When KLaTe2 (No. 166) is calculated with r2SCAN+rVV10, the cell volume per atom is 38 Å³/atom. When KLaTe2 (R-3m) is measured, the volume is 38.36 Å³/atom (diffraction).
When NaLi4H5 (I4/m) is calculated with DFT (r2SCAN), the cell volume per atom is 9 Å³/atom.
We ran r2SCAN+rVV10 on PbBiReO7 (P-3) and found that its cell volume per atom is 17 Å³/atom.
We ran r2SCAN+rVV10 on TlCuBeSe2 (No. 67) and found that its cell volume per atom is 20 Å³/atom.
When IrTe2 (P-3m1) is calculated with DFT (r2SCAN), the cell volume per atom is 25 Å³/atom. As measured, IrTe2 (C2) has a volume of 23.77 Å³/atom (100 K, diffraction).
We ran DFT (r2SCAN) on BaBe2Si2O7 (No. 31) and found that its cell volume per atom is 11 Å³/atom. As measured, it has a volume of 11.17 Å³/atom (diffraction).
When PtSi39 (No. 82) is calculated with DFT (r2SCAN), the cell volume per atom is 20 Å³/atom.
We ran DFT (r2SCAN) on zinc-blende GaP and found that its cell volume per atom is 20 Å³/atom. Experiment gives GaP (F-43m) a volume of 20.24 Å³/atom (diffraction).